Computed values

compound	symmetry	case	functional	remark	highest zone-center phonon [cm-1]	experiment
Mn3Pt2	P4/mmm	-2% uniaxial strain along [100]	GGA-PBEsol	not the ground state; doubtful; without LO-TO splitting	257	-
KNaPb2Br6	R3	+1.6% uniaxial strain along [1-100]	r²SCAN	without LO-TO splitting	145	-
wurtzite zinc oxide	-	-1.2% biaxial strain in the (10-10) plane	DFT-LDA	without LO-TO splitting	558	ZnO (P63mc): highest zone-centre phonon 552 cm⁻¹ (the silent B1 mode, at 10 K, by inelastic neutron scattering, on a single crystal)
Ca4In	I4/m	-	HSE	without LO-TO splitting	167	-
TiMoP	Pmmn	-	GGA-PBEsol	without LO-TO splitting	399	-
Zn3STe2	C222	-	MACE-MPA-0 (machine-learned potential)	without LO-TO splitting	228	-
TaPt	Cmcm	-	r²SCAN	without LO-TO splitting	189	-
LiF2H	P63/mmc	-	r²SCAN	without LO-TO splitting	2314	-
Nb3As	Pm-3n	-	HISS	without LO-TO splitting	294	-
chalcopyrite silver gallium telluride	-	-0.75% uniaxial strain along [110]	HSE	without LO-TO splitting	204	-
TaTi2AlB	P4/mmm	-	HSE	without LO-TO splitting	756	-
CsPdI3	C2/m	-	DFT-LDA	without LO-TO splitting	227	-
MoPt3Al2	P4/mmm	on the lattice of MoRh3Al2	PET-OMat-S (machine-learned potential)	without LO-TO splitting	363	-
Ti2Ta5Nb	I4/mmm	-	HSE	without LO-TO splitting	227	-
CuBiZrS4	Imma	at 0.5 GPa	GGA-PBEsol	without LO-TO splitting	347	-
InGaO3	R3c	-	r²SCAN	without LO-TO splitting	657	-